Relaxed structures from a DFT study of interstitial Mn in As2Se3 (P21/c)

They can include metastable forms and reference structures, such as a clean host or a free molecule. Learned potentials proposed many of the starting structures, and made any amorphous part.

A periodic cell (As24MnSe36, charge -2, net moment 3 μB), relaxed in DD-RSH-CAM with forces of up to 0.11 eV/Å left:
61
Lattice="0 9.9959 0 0.1042 0 12.0943 12.9675 0 0.0064" pbc="T T T"
As 3.873 6.236 0.202
As 8.417 6.72 0.155
Mn 1.438 7.448 0.518
Se 4.433 8.427 1.039
Se 9.098 8.783 1.18
Se 1.942 1.892 1.535
Se 6.254 1.98 1.517
Se 10.529 2.121 1.467
Se 12.602 9.168 1.563
Se 11.043 5.801 1.656
Se 6.908 5.89 1.848
Se 2.392 5.548 1.873
As 6.13 7.998 2.67
As 10.815 7.996 2.684
As 1.476 8.68 3.007
As 4.867 3.015 3.216
As 0.651 3.051 3.24
As 9.117 3.087 3.183
Se 4.331 0.914 4.23
Se 8.601 0.99 4.217
Se 12.85 1.079 4.391
Se 4.847 7.004 4.465
Se 0.497 7.122 4.514
Se 10.665 3.987 4.797
Se 8.485 7.099 4.778
Se 2.22 3.799 4.914
Se 6.394 3.831 4.9
As 2.816 1.726 5.944
As 7.049 1.775 5.916
As 11.303 2.011 5.972
As 6.482 7.969 5.983
As 10.13 8.256 6.132
As 1.757 8.352 6.204
Se 10.953 6.256 7.132
Se 2.388 6.376 7.334
Se 4.179 2.889 7.571
Se 8.413 2.943 7.553
Se 12.721 3.06 7.625
Se 6.307 6.224 7.572
Se 12.933 9.218 7.63
Se 4.293 9.417 7.895
Se 8.731 9.029 7.961
As 12.547 7.134 8.75
As 8.209 6.897 8.934
As 3.638 7.507 9.131
As 2.937 1.572 9.213
As 7.009 1.896 9.244
As 11.356 1.853 9.24
Se 10.567 3.927 10.114
Se 2.339 3.83 10.272
Se 6.443 3.994 10.266
Se 1.897 8.569 10.367
Se 11.14 7.901 10.554
Se 6.973 7.864 10.755
Se 4.504 1.015 10.947
Se 8.537 1.107 10.945
Se 12.876 1.232 10.959
As 12.386 6.189 11.794
As 9.173 3.191 11.912
As 4.924 3.12 11.96
As 0.792 3.24 11.975

A periodic cell (As24MnSe36, net moment 5 μB), relaxed in DD-RSH-CAM:
61
Lattice="0 9.9959 0 0.1042 0 12.0943 12.9675 0 0.0064" pbc="T T T"
As 12.496 6.695 0.126
As 3.732 6.505 0.16
As 8.058 6.738 0.151
Se 4.383 8.706 1.115
Se 8.747 8.771 1.177
Se 0.208 8.822 1.384
Se 10.553 2.02 1.478
Se 6.213 2.118 1.47
Se 2.034 2.264 1.463
Se 2.223 5.82 1.845
Se 10.962 5.927 1.817
Se 6.483 6.006 1.854
As 10.309 8.024 2.837
As 5.938 8.115 2.872
As 1.803 8.047 2.951
As 0.462 2.986 3.222
As 9.176 3.017 3.202
As 4.856 3.083 3.221
Se 8.58 0.934 4.233
Se 12.909 0.851 4.182
Se 4.271 0.966 4.197
Se 8.926 7.019 4.543
Se 0.343 7.037 4.599
Se 4.604 7.062 4.585
Se 10.78 3.775 4.839
Se 2.009 3.786 4.863
Se 6.437 3.829 4.88
As 2.707 1.74 5.871
As 11.384 1.72 5.888
As 7.054 1.786 5.917
As 1.702 8.23 6.21
As 5.992 8.249 6.201
As 10.331 8.185 6.167
Se 10.94 6.144 7.212
Se 2.404 6.189 7.223
Se 6.599 6.197 7.252
Se 4.069 2.931 7.482
Se 8.451 2.949 7.549
Se 12.773 2.907 7.503
Se 0.141 9.002 7.888
Se 8.799 9.024 7.853
Se 4.467 9.117 7.907
As 8.2 6.949 8.893
As 12.522 6.886 8.871
As 3.953 6.982 8.866
As 2.607 1.922 9.131
As 11.441 1.853 9.216
As 7.072 1.946 9.258
Se 10.892 3.96 10.237
Se 2.188 4.146 10.24
Se 6.414 4.044 10.272
Se 2.377 7.707 10.621
Se 11.163 7.85 10.622
Se 6.824 7.95 10.615
Se 4.2 1.15 10.7
Se 8.635 1.195 10.916
Se 12.993 1.264 10.977
As 9.317 3.231 11.943
As 0.677 3.467 11.925
As 4.884 3.274 11.966
Mn 2.255 9.984 12.088

A periodic cell (As24MnSe36, net moment 5 μB), relaxed in HSE06:
61
Lattice="0 9.9959 0 0.1042 0 12.0943 12.9675 0 0.0064" pbc="T T T"
As 12.512 6.697 0.119
As 3.711 6.504 0.152
As 8.062 6.736 0.154
Se 4.357 8.717 1.108
Se 8.756 8.772 1.172
Se 0.237 8.84 1.355
Se 10.556 2.022 1.473
Se 6.206 2.113 1.471
Se 2.035 2.21 1.457
Se 2.208 5.823 1.839
Se 10.977 5.931 1.813
Se 6.484 6.004 1.854
As 10.32 8.025 2.832
As 1.81 8.061 2.947
As 5.928 8.116 2.86
As 0.468 2.979 3.215
As 9.176 3.018 3.201
As 4.849 3.081 3.222
Se 12.913 0.848 4.18
Se 8.577 0.932 4.226
Se 4.264 0.961 4.194
Se 8.935 7.021 4.541
Se 0.343 7.046 4.591
Se 4.602 7.062 4.583
Se 10.784 3.772 4.839
Se 2.006 3.785 4.866
Se 6.433 3.83 4.879
As 2.704 1.735 5.873
As 11.387 1.715 5.89
As 7.052 1.785 5.914
As 1.705 8.236 6.208
As 10.333 8.187 6.169
As 5.989 8.254 6.198
Se 10.943 6.144 7.212
Se 2.407 6.191 7.22
Se 6.596 6.2 7.251
Se 4.068 2.922 7.49
Se 12.776 2.907 7.505
Se 8.443 2.947 7.55
Se 0.148 9.005 7.891
Se 8.802 9.025 7.858
Se 4.463 9.119 7.91
As 8.2 6.948 8.894
As 12.528 6.888 8.871
As 3.947 6.988 8.873
As 2.6 1.909 9.135
As 11.451 1.851 9.229
As 7.061 1.946 9.262
Se 10.891 3.961 10.238
Se 2.202 4.146 10.245
Se 6.399 4.041 10.276
Se 2.376 7.76 10.627
Se 6.822 7.947 10.62
Se 11.17 7.855 10.622
Se 4.172 1.132 10.73
Se 8.627 1.195 10.921
Se 13.02 1.253 10.983
As 9.313 3.233 11.94
As 0.698 3.468 11.933
As 4.868 3.272 11.972
Mn 2.255 9.984 12.088

A periodic cell (As24MnSe36, charge -2, net moment 3 μB), relaxed in HSE06:
61
Lattice="0 9.9959 0 0.1042 0 12.0943 12.9675 0 0.0064" pbc="T T T"
As 8.303 6.736 0.15
As 3.86 6.395 0.257
Mn 1.532 7.492 0.492
Se 4.556 8.544 1.135
Se 8.917 8.793 1.18
Se 12.877 9.156 1.351
Se 1.975 2.035 1.525
Se 6.191 1.999 1.512
Se 10.539 2.074 1.502
Se 2.336 5.592 1.819
Se 10.98 5.918 1.76
Se 6.86 5.883 1.904
As 6.139 7.98 2.83
As 10.516 8.063 2.833
As 1.551 8.634 2.876
As 4.824 3.039 3.229
As 0.597 3.068 3.231
As 9.12 3.064 3.206
Se 4.249 0.944 4.241
Se 8.574 0.954 4.219
Se 12.867 1.028 4.308
Se 0.4 7.133 4.439
Se 4.684 7.035 4.541
Se 8.992 6.997 4.497
Se 2.133 3.825 4.926
Se 6.389 3.806 4.899
Se 10.646 3.898 4.868
As 7.033 1.75 5.913
As 11.326 1.879 5.945
As 2.74 1.765 5.956
As 10.357 8.16 6.125
As 1.661 8.288 6.119
As 6.05 8.166 6.205
Se 11.042 6.16 7.202
Se 2.337 6.306 7.249
Se 6.607 6.16 7.333
Se 4.11 2.931 7.595
Se 8.394 2.904 7.57
Se 12.734 2.986 7.58
Se 12.973 9.158 7.698
Se 8.841 9.002 7.849
Se 4.529 9.139 7.829
As 12.581 7.086 8.832
As 8.296 6.915 8.891
As 3.698 7.225 9.045
As 11.403 1.829 9.249
As 2.7 1.89 9.296
As 7.013 1.886 9.283
Se 10.695 3.921 10.173
Se 2.182 4.026 10.283
Se 6.422 3.987 10.268
Se 2.158 8.513 10.329
Se 6.937 7.875 10.648
Se 11.17 7.921 10.591
Se 12.946 1.179 10.944
Se 4.232 1.106 10.983
Se 8.561 1.119 10.96
As 9.236 3.192 11.933
As 12.418 6.283 11.928
As 0.678 3.243 12.007
As 4.904 3.175 11.975

A periodic cell (As24MnSe36, charge -3, net moment 4 μB), relaxed in HSE06:
61
Lattice="0 9.9959 0 0.1042 0 12.0943 12.9675 0 0.0064" pbc="T T T"
As 8.009 6.747 0.133
Mn 11.769 2.848 0.182
As 3.569 6.753 0.174
As 12.394 6.766 0.169
As 1.153 3.754 0.885
Se 4.351 8.826 1.096
Se 8.706 8.789 1.148
Se 12.91 8.915 1.102
Se 6.228 1.997 1.368
Se 2.017 1.609 1.596
Se 6.466 5.955 1.832
Se 10.864 5.905 1.853
Se 10.838 1.375 1.952
Se 2.06 6.222 1.981
As 10.264 8.024 2.833
As 5.861 8.068 2.807
As 1.439 8.401 2.902
As 0.63 2.839 3.117
As 4.819 2.926 3.1
As 9.356 2.754 3.196
Se 4.388 0.876 4.25
Se 8.546 0.832 4.384
Se 0.17 7.061 4.508
Se 4.463 7.11 4.532
Se 8.879 7.05 4.574
Se 2.231 3.796 4.693
Se 6.455 3.795 4.687
Se 0.195 0.564 4.832
Se 10.86 3.669 4.825
As 2.822 1.816 5.893
As 6.962 1.833 5.932
As 11.504 1.692 6.048
As 10.314 8.204 6.193
As 1.473 8.284 6.169
As 5.8 8.298 6.214
Se 2.02 6.117 7.205
Se 10.896 6.125 7.207
Se 6.548 6.218 7.161
Se 4.31 3.092 7.389
Se 8.387 3.043 7.515
Se 12.843 3.08 7.53
Se 4.237 8.983 7.85
Se 8.769 9.028 7.89
Se 12.92 8.982 7.906
As 8.108 6.928 8.839
As 3.601 6.672 8.88
As 12.469 6.846 8.906
As 2.771 2.342 9.128
As 11.484 2.006 9.203
As 7.058 2.038 9.263
Se 2.387 4.433 10.137
Se 6.408 4.115 10.249
Se 10.949 4.189 10.251
Se 11.04 7.831 10.623
Se 2.341 7.889 10.585
Se 6.742 7.925 10.59
Se 13 1.191 10.761
Se 4.24 1.273 10.754
Se 8.741 1.348 10.881
As 4.874 3.226 11.916
As 9.367 3.395 11.884

A periodic cell (As24MnSe36, charge -2, net moment 3 μB), relaxed in DD-RSH-CAM:
61
Lattice="0 9.9959 0 0.1042 0 12.0943 12.9675 0 0.0064" pbc="T T T"
As 3.991 6.349 0.246
As 8.31 6.736 0.161
Mn 1.523 7.503 0.441
Se 4.564 8.535 1.095
Se 8.897 8.809 1.185
Se 12.83 9.179 1.42
Se 1.977 2.026 1.536
Se 6.19 1.992 1.513
Se 10.536 2.075 1.498
Se 2.458 5.577 1.817
Se 10.945 5.929 1.762
Se 6.85 5.889 1.907
As 6.123 7.986 2.829
As 10.48 8.074 2.85
As 1.51 8.662 2.947
As 4.824 3.036 3.23
As 0.601 3.075 3.234
As 9.12 3.061 3.203
Se 4.252 0.942 4.247
Se 8.575 0.955 4.221
Se 12.864 1.039 4.32
Se 4.688 7.027 4.536
Se 8.961 6.985 4.506
Se 0.393 7.126 4.46
Se 2.144 3.828 4.919
Se 6.39 3.801 4.899
Se 10.634 3.915 4.865
As 7.034 1.748 5.915
As 11.326 1.903 5.948
As 2.74 1.768 5.955
As 10.344 8.156 6.118
As 1.656 8.28 6.136
As 6.074 8.159 6.186
Se 11.042 6.166 7.208
Se 2.337 6.289 7.242
Se 6.617 6.155 7.33
Se 4.112 2.934 7.593
Se 8.397 2.903 7.569
Se 12.72 3 7.597
Se 12.953 9.16 7.698
Se 8.84 8.995 7.849
Se 4.561 9.139 7.801
As 12.571 7.099 8.847
As 8.298 6.912 8.899
As 3.736 7.216 9.004
As 11.399 1.812 9.253
As 2.701 1.897 9.292
As 7.012 1.88 9.274
Se 10.679 3.904 10.163
Se 2.216 8.538 10.243
Se 2.188 4.024 10.294
Se 6.425 3.978 10.266
Se 11.139 7.938 10.596
Se 6.944 7.878 10.655
Se 4.232 1.105 10.975
Se 8.554 1.12 10.957
Se 12.941 1.184 10.96
As 9.228 3.19 11.933
As 12.332 6.252 11.913
As 0.69 3.243 12.02
As 4.908 3.167 11.975

A periodic cell (As24MnSe36, charge -3, net moment 2 μB), relaxed in DD-RSH-CAM:
61
Lattice="0 9.9959 0 0.1042 0 12.0943 12.9675 0 0.0064" pbc="T T T"
As 12.227 6.714 0.118
As 3.7 6.82 0.125
As 8.033 6.875 0.128
As 0.881 3.707 0.791
Se 4.337 8.893 1.138
Se 12.959 8.765 1.155
Se 8.714 8.9 1.189
Se 6.204 2.107 1.381
Se 2.064 1.817 1.558
Se 6.499 6.049 1.823
Se 10.697 5.965 1.838
Se 10.949 1.339 1.937
Se 2.27 6.045 1.91
As 5.885 8.137 2.828
As 1.461 8.114 2.907
As 10.244 8.08 2.877
As 0.5 2.754 3.131
As 4.863 3.059 3.146
As 9.461 2.732 3.15
Se 4.345 0.98 4.211
Se 8.599 0.839 4.361
Se 0.169 6.876 4.52
Se 4.527 7.107 4.543
Se 8.846 7.063 4.587
Se 2.057 3.815 4.719
Se 6.565 3.837 4.69
Se 0.293 0.513 4.841
Se 10.953 3.616 4.825
As 2.797 1.869 5.889
As 7.039 1.856 5.918
As 11.532 1.607 6.044
As 1.537 8.099 6.144
As 10.296 8.191 6.208
As 5.805 8.321 6.24
Se 10.831 6.109 7.249
Se 6.575 6.256 7.195
Se 2.028 6.001 7.288
Se 4.346 3.134 7.361
Se 8.461 3.013 7.523
Se 12.729 2.942 7.656
Se 12.968 8.913 7.815
Se 4.182 8.961 7.842
Se 8.79 9.082 7.898
As 3.628 6.664 8.905
As 12.409 6.849 8.927
As 8.119 6.997 8.875
As 2.809 2.363 9.101
As 11.682 1.444 9.217
As 7.034 2.09 9.245
Se 6.364 4.194 10.186
Se 2.388 4.422 10.176
Se 10.722 4.439 10.435
Se 2.357 7.884 10.597
Se 6.752 8.047 10.59
Se 11.064 8.016 10.611
Se 0.383 1.089 10.773
Se 4.279 1.319 10.752
Se 8.601 1.488 10.979
Mn 11.624 2.553 11.872
As 4.857 3.308 11.883
As 9.123 3.632 11.934

A periodic cell (As24MnSe36, charge +3, atomic moments summing to 3.9 μB), relaxed in HSE06:
61
Lattice="0 9.9959 0 0.1042 0 12.0943 12.9675 0 0.0064" pbc="T T T"
Mn 2.165 9.991 0.004
As 12.505 6.837 0.143
As 3.826 6.687 0.188
As 8.074 6.753 0.178
Se 4.458 8.783 1.131
Se 8.678 8.805 1.208
Se 0.234 8.849 1.341
Se 1.971 2.109 1.404
Se 6.196 2.011 1.472
Se 10.565 2.034 1.463
Se 6.487 5.961 1.847
Se 2.32 5.869 1.892
Se 11.008 6.048 1.856
As 6.008 8.048 2.9
As 10.251 8.099 2.872
As 1.851 7.937 2.98
As 4.838 3.034 3.213
As 9.251 3.066 3.199
As 0.315 2.957 3.305
Se 12.887 0.799 4.245
Se 4.225 0.938 4.2
Se 8.667 0.991 4.225
Se 0.366 7.04 4.637
Se 4.602 7.046 4.588
Se 8.938 7.027 4.588
Se 10.999 3.766 4.766
Se 1.947 3.773 4.853
Se 6.41 3.799 4.861
As 2.67 1.732 5.864
As 11.405 1.712 5.94
As 7.093 1.771 5.894
As 10.304 8.22 6.216
As 1.76 8.253 6.239
As 5.992 8.279 6.173
Se 10.985 6.191 7.249
Se 2.482 6.213 7.253
Se 6.403 6.225 7.343
Se 4.063 2.946 7.466
Se 12.798 2.942 7.524
Se 8.458 2.965 7.522
Se 0.206 9.05 7.903
Se 8.731 9.002 7.885
Se 4.507 9.189 7.867
As 4.113 7.03 8.801
As 8.148 6.927 8.912
As 12.558 6.955 8.897
As 2.581 2.047 9.125
As 7.146 1.892 9.238
As 11.39 1.941 9.212
Se 2.112 4.115 10.212
Se 6.387 3.943 10.253
Se 10.913 4.029 10.263
Se 6.831 7.958 10.646
Se 11.202 7.979 10.638
Se 2.461 7.875 10.699
Se 4.199 1.137 10.762
Se 8.719 1.188 10.902
Se 12.94 1.205 10.979
As 9.324 3.24 11.931
As 0.606 3.299 11.917
As 4.892 3.15 11.966

A periodic cell (As24MnSe36, charge +2, atomic moments summing to 4.6 μB), relaxed in HSE06:
61
Lattice="0 9.9959 0 0.1042 0 12.0943 12.9675 0 0.0064" pbc="T T T"
Mn 2.164 9.993 0.007
As 3.812 6.655 0.188
As 8.078 6.762 0.165
As 12.448 6.778 0.162
Se 4.434 8.761 1.116
Se 8.702 8.807 1.198
Se 0.168 8.793 1.319
Se 6.211 2.032 1.469
Se 10.57 2.039 1.482
Se 1.972 2.206 1.462
Se 2.302 5.875 1.904
Se 6.507 5.976 1.858
Se 10.943 5.997 1.871
As 5.993 8.061 2.9
As 10.256 8.075 2.874
As 1.774 7.952 2.966
As 4.86 3.059 3.214
As 9.205 3.054 3.204
As 0.412 3.014 3.253
Se 12.91 0.874 4.207
Se 4.243 0.957 4.185
Se 8.617 0.959 4.204
Se 0.335 7.02 4.641
Se 8.91 7.041 4.587
Se 4.621 7.052 4.605
Se 10.821 3.781 4.849
Se 2 3.793 4.866
Se 6.43 3.804 4.871
As 2.704 1.749 5.866
As 11.388 1.718 5.899
As 7.093 1.764 5.901
As 1.727 8.24 6.237
As 10.305 8.224 6.207
As 6.009 8.27 6.21
Se 2.43 6.197 7.24
Se 10.969 6.186 7.239
Se 6.576 6.209 7.262
Se 8.488 2.946 7.521
Se 12.777 2.935 7.504
Se 4.096 2.967 7.463
Se 0.187 9.032 7.919
Se 8.781 9.028 7.905
Se 4.488 9.114 7.902
As 8.192 6.934 8.908
As 12.538 6.93 8.897
As 4.019 6.976 8.853
As 2.656 2.036 9.139
As 7.141 1.912 9.234
As 11.405 1.927 9.21
Se 6.454 3.989 10.238
Se 2.128 4.113 10.2
Se 10.89 4.01 10.252
Se 2.457 7.784 10.642
Se 6.827 7.95 10.629
Se 11.187 7.957 10.642
Se 4.263 1.197 10.785
Se 8.695 1.184 10.912
Se 12.965 1.229 10.994
As 4.949 3.212 11.95
As 9.32 3.228 11.947
As 0.616 3.335 11.916

A periodic cell (As24MnSe36, charge +1, atomic moments summing to 4.1 μB), relaxed in HSE06:
61
Lattice="0 9.9959 0 0.1042 0 12.0943 12.9675 0 0.0064" pbc="T T T"
As 12.463 6.725 0.136
As 3.779 6.58 0.179
As 8.056 6.743 0.161
Se 4.4 8.731 1.113
Se 8.714 8.785 1.181
Se 0.208 8.795 1.331
Se 1.997 2.219 1.442
Se 10.556 2.028 1.474
Se 6.215 2.077 1.465
Se 10.946 5.967 1.842
Se 2.28 5.846 1.888
Se 6.481 5.989 1.86
As 10.274 8.054 2.849
As 1.799 7.997 2.95
As 5.963 8.088 2.891
As 0.442 2.997 3.218
As 9.181 3.034 3.196
As 4.855 3.063 3.213
Se 8.594 0.941 4.207
Se 12.906 0.862 4.173
Se 4.253 0.95 4.181
Se 0.339 7.037 4.611
Se 8.915 7.034 4.563
Se 4.607 7.056 4.598
Se 10.785 3.772 4.84
Se 2.008 3.778 4.852
Se 6.427 3.808 4.875
As 2.7 1.733 5.859
As 11.386 1.712 5.877
As 7.068 1.763 5.9
As 1.71 8.238 6.223
As 10.313 8.207 6.186
As 5.991 8.257 6.213
Se 2.403 6.194 7.232
Se 6.593 6.198 7.25
Se 10.951 6.163 7.216
Se 4.072 2.931 7.472
Se 8.464 2.933 7.527
Se 12.771 2.913 7.49
Se 0.158 9.018 7.903
Se 8.785 9.021 7.881
Se 4.472 9.107 7.917
As 8.196 6.932 8.897
As 12.523 6.906 8.878
As 3.969 6.972 8.868
As 2.611 1.973 9.134
As 7.102 1.915 9.241
As 11.417 1.881 9.197
Se 6.433 4.002 10.249
Se 10.895 3.975 10.233
Se 2.129 4.124 10.195
Se 2.415 7.754 10.642
Se 6.821 7.939 10.619
Se 11.162 7.889 10.627
Se 4.203 1.177 10.753
Se 8.665 1.186 10.908
Se 12.978 1.238 10.978
As 9.32 3.226 11.934
As 0.631 3.39 11.905
As 4.916 3.245 11.956
Mn 2.258 9.985 12.09

A periodic cell (As24MnSe36, atomic moments summing to 3.2 μB), relaxed in HSE06:
61
Lattice="0 9.9959 0 0.1042 0 12.0943 12.9675 0 0.0064" pbc="T T T"
As 8.214 6.73 0.144
Mn 1.575 7.376 0.074
As 3.911 6.514 0.339
Se 4.499 8.643 1.18
Se 8.848 8.79 1.151
Se 0.316 8.988 1.405
Se 6.194 2.01 1.508
Se 10.536 2.049 1.501
Se 1.912 2.222 1.515
Se 10.969 5.943 1.822
Se 6.795 5.909 1.916
Se 2.297 5.918 2.035
As 10.418 8.074 2.819
As 6.119 8.003 2.864
As 1.805 8.144 3.028
As 4.834 3.035 3.235
As 9.121 3.028 3.215
As 0.497 3.12 3.26
Se 4.211 0.945 4.227
Se 8.557 0.918 4.202
Se 12.871 0.997 4.217
Se 9.005 7.016 4.496
Se 4.734 6.991 4.563
Se 0.314 7.075 4.602
Se 2.068 3.83 4.941
Se 6.394 3.774 4.909
Se 10.647 3.816 4.9
As 7.047 1.72 5.915
As 2.709 1.768 5.941
As 11.343 1.775 5.918
As 6.115 8.182 6.174
As 10.341 8.206 6.16
As 1.667 8.276 6.206
Se 11.02 6.179 7.197
Se 6.621 6.152 7.291
Se 2.365 6.271 7.253
Se 4.092 2.946 7.568
Se 8.423 2.884 7.551
Se 12.717 2.927 7.563
Se 12.974 9.15 7.748
Se 4.589 9.134 7.779
Se 8.806 8.994 7.87
As 12.549 7.066 8.83
As 8.253 6.895 8.894
As 3.843 7.172 8.939
As 11.374 1.846 9.272
As 7.027 1.903 9.273
As 2.703 1.951 9.294
Se 10.721 3.948 10.215
Se 2.307 8.531 10.16
Se 6.479 4.013 10.264
Se 2.096 4.071 10.265
Se 6.886 7.873 10.635
Se 11.097 7.982 10.558
Se 8.576 1.129 10.947
Se 4.247 1.181 10.973
Se 12.929 1.166 10.976
As 12.273 6.399 11.921
As 4.955 3.221 11.971
As 9.229 3.182 11.959
As 0.57 3.255 11.957

A periodic cell (As24MnSe36, charge -2, atomic moments summing to 3.2 μB), relaxed in HSE06:
61
Lattice="0 9.9959 0 0.1042 0 12.0943 12.9675 0 0.0064" pbc="T T T"
As 8.294 6.731 0.158
As 3.843 6.41 0.25
Mn 1.527 7.5 0.503
Se 4.557 8.535 1.16
Se 8.91 8.793 1.174
Se 12.887 9.174 1.352
Se 1.977 2.032 1.532
Se 6.191 2.002 1.513
Se 10.535 2.077 1.493
Se 2.319 5.562 1.793
Se 10.993 5.912 1.751
Se 6.857 5.87 1.91
As 6.145 7.968 2.843
As 10.505 8.044 2.821
As 1.565 8.632 2.865
As 4.828 3.043 3.231
As 0.6 3.063 3.235
As 9.122 3.061 3.204
Se 4.253 0.953 4.248
Se 8.581 0.952 4.218
Se 12.868 1.02 4.304
Se 0.414 7.138 4.431
Se 9.003 6.993 4.492
Se 4.691 7.033 4.56
Se 2.135 3.821 4.927
Se 6.395 3.802 4.899
Se 10.65 3.9 4.862
As 7.041 1.749 5.91
As 11.333 1.881 5.94
As 2.734 1.759 5.956
As 10.366 8.167 6.116
As 1.672 8.29 6.109
As 6.038 8.18 6.221
Se 11.047 6.174 7.193
Se 2.338 6.302 7.236
Se 6.603 6.17 7.338
Se 4.108 2.915 7.597
Se 8.391 2.907 7.57
Se 12.728 3.001 7.577
Se 12.992 9.157 7.693
Se 8.85 8.995 7.843
Se 4.51 9.128 7.847
As 12.599 7.087 8.828
As 8.293 6.917 8.89
As 3.67 7.211 9.05
As 11.393 1.857 9.249
As 2.7 1.886 9.304
As 7.014 1.882 9.28
Se 10.664 3.941 10.171
Se 2.196 4.025 10.287
Se 6.421 3.978 10.272
Se 2.12 8.502 10.317
Se 11.189 7.915 10.589
Se 6.94 7.873 10.653
Se 4.239 1.105 10.985
Se 8.563 1.121 10.954
Se 12.925 1.206 10.952
As 9.222 3.192 11.935
As 12.436 6.282 11.925
As 4.901 3.172 11.98
As 0.692 3.262 12.018

A periodic cell (As24MnSe36, charge -3, atomic moments summing to 2.7 μB), relaxed in HSE06:
61
Lattice="0 9.9959 0 0.1042 0 12.0943 12.9675 0 0.0064" pbc="T T T"
As 12.243 6.703 0.132
As 3.701 6.811 0.138
As 8.037 6.87 0.135
As 0.739 3.663 0.743
Se 4.328 8.892 1.143
Se 0.01 8.749 1.162
Se 8.702 8.905 1.185
Se 6.202 2.126 1.378
Se 2.033 1.85 1.537
Se 6.5 6.046 1.829
Se 10.702 5.967 1.848
Se 11.005 1.377 1.873
Se 2.281 6.012 1.915
As 5.882 8.138 2.827
As 1.488 8.074 2.906
As 10.241 8.092 2.867
As 9.505 2.727 3.141
As 0.468 2.753 3.119
As 4.862 3.074 3.145
Se 4.322 0.99 4.189
Se 8.625 0.829 4.332
Se 0.168 6.88 4.531
Se 4.527 7.103 4.544
Se 8.855 7.072 4.586
Se 2.032 3.826 4.715
Se 6.575 3.829 4.685
Se 0.269 0.516 4.842
Se 10.964 3.596 4.847
As 7.06 1.842 5.894
As 2.781 1.881 5.871
As 11.529 1.588 6.078
As 1.533 8.12 6.148
As 10.303 8.205 6.201
As 5.8 8.325 6.239
Se 10.845 6.126 7.244
Se 6.571 6.262 7.197
Se 4.338 3.122 7.349
Se 2.02 6.017 7.287
Se 8.46 3.01 7.508
Se 12.724 2.929 7.692
Se 12.974 8.931 7.834
Se 4.181 8.955 7.849
Se 8.79 9.068 7.898
As 3.624 6.663 8.91
As 12.422 6.858 8.93
As 8.117 6.988 8.88
As 2.814 2.371 9.099
As 7.022 2.105 9.241
As 11.645 1.481 9.304
Se 6.361 4.207 10.184
Se 2.381 4.426 10.168
Se 10.789 4.414 10.417
Se 2.356 7.874 10.608
Se 6.751 8.039 10.596
Se 11.069 7.998 10.622
Se 4.28 1.334 10.755
Se 0.344 1.099 10.852
Se 8.601 1.493 10.948
Mn 11.589 2.545 11.821
As 4.858 3.325 11.883
As 9.24 3.593 11.95

A periodic cell (As24MnSe36, charge -3, atomic moments summing to 3.8 μB), relaxed in HSE06:
61
Lattice="0 9.9959 0 0.1042 0 12.0943 12.9675 0 0.0064" pbc="T T T"
Mn 11.479 2.596 0.057
As 12.252 6.687 0.123
As 3.704 6.82 0.135
As 8.043 6.841 0.133
As 0.81 3.622 0.675
Se 12.961 8.764 1.139
Se 4.371 8.895 1.129
Se 8.722 8.873 1.182
Se 6.2 2.108 1.378
Se 2.047 1.783 1.531
Se 10.725 5.938 1.844
Se 6.503 6.028 1.83
Se 2.279 6.069 1.921
Se 10.898 1.27 2.013
As 5.901 8.124 2.827
As 1.495 8.141 2.876
As 10.264 8.066 2.865
As 0.489 2.728 3.085
As 4.851 3.051 3.137
As 9.393 2.686 3.187
Se 4.322 0.976 4.199
Se 8.558 0.805 4.426
Se 0.193 6.929 4.515
Se 4.528 7.113 4.544
Se 8.87 7.054 4.585
Se 2.037 3.814 4.678
Se 6.547 3.813 4.699
Se 0.25 0.532 4.824
Se 10.911 3.638 4.79
As 2.765 1.874 5.866
As 11.525 1.649 6.028
As 6.983 1.838 5.955
As 1.542 8.157 6.153
As 10.311 8.195 6.204
As 5.823 8.321 6.233
Se 10.87 6.108 7.228
Se 6.57 6.25 7.194
Se 4.312 3.122 7.345
Se 2.064 6.045 7.256
Se 8.421 3.025 7.521
Se 12.81 2.993 7.568
Se 4.213 8.983 7.841
Se 12.984 8.931 7.859
Se 8.8 9.053 7.905
As 3.653 6.694 8.893
As 12.433 6.838 8.92
As 8.121 6.97 8.877
As 11.568 1.645 9.122
As 2.807 2.364 9.097
As 7.055 2.085 9.278
Se 2.401 4.434 10.137
Se 6.364 4.184 10.203
Se 10.927 4.354 10.528
Se 2.37 7.887 10.595
Se 6.764 8.022 10.597
Se 11.068 7.965 10.608
Se 0.143 1.224 10.777
Se 4.265 1.317 10.755
Se 8.686 1.479 10.946
As 4.845 3.307 11.887
As 9.237 3.588 11.956

A periodic cell (As24MnSe36, charge -2, atomic moments summing to 2.1 μB), relaxed in HSE06:
61
Lattice="0 9.9959 0 0.1042 0 12.0943 12.9675 0 0.0064" pbc="T T T"
As 3.723 6.264 0.146
As 8.347 6.715 0.167
Mn 1.532 7.48 0.56
Se 4.391 8.427 1.022
Se 9.052 8.744 1.196
Se 12.87 9.106 1.392
Se 1.984 1.965 1.524
Se 6.259 2.007 1.518
Se 10.543 2.096 1.48
Se 11.096 5.807 1.723
Se 6.849 5.854 1.849
Se 2.332 5.564 1.884
As 10.717 7.897 2.725
As 6.085 7.968 2.656
As 1.576 8.513 2.925
As 4.873 3.045 3.218
As 0.637 3.056 3.225
As 9.143 3.097 3.192
Se 4.322 0.935 4.206
Se 8.599 0.994 4.204
Se 12.867 1.026 4.309
Se 4.826 6.995 4.473
Se 0.416 7.093 4.499
Se 10.711 3.937 4.808
Se 8.441 7.173 4.762
Se 2.18 3.792 4.931
Se 6.4 3.835 4.913
As 2.798 1.705 5.926
As 7.065 1.775 5.916
As 11.347 1.931 5.944
As 6.446 7.989 6.003
As 1.693 8.329 6.148
As 10.112 8.259 6.133
Se 10.907 6.254 7.157
Se 2.358 6.386 7.325
Se 8.436 2.953 7.545
Se 4.173 2.855 7.559
Se 12.764 3.043 7.575
Se 6.241 6.234 7.585
Se 12.936 9.205 7.642
Se 8.716 9.018 7.975
Se 4.235 9.425 7.965
As 12.531 7.116 8.746
As 8.148 6.885 8.932
As 3.591 7.483 9.138
As 2.935 1.561 9.219
As 7.046 1.913 9.252
As 11.402 1.96 9.263
Se 10.67 4.036 10.21
Se 2.361 3.873 10.263
Se 6.467 4.006 10.276
Se 1.841 8.493 10.442
Se 11.151 7.908 10.583
Se 6.934 7.864 10.759
Se 4.524 1.038 10.941
Se 8.602 1.149 10.939
Se 12.918 1.243 10.951
As 12.492 6.314 11.816
As 9.214 3.214 11.95
As 4.923 3.145 11.964
As 0.828 3.259 11.962
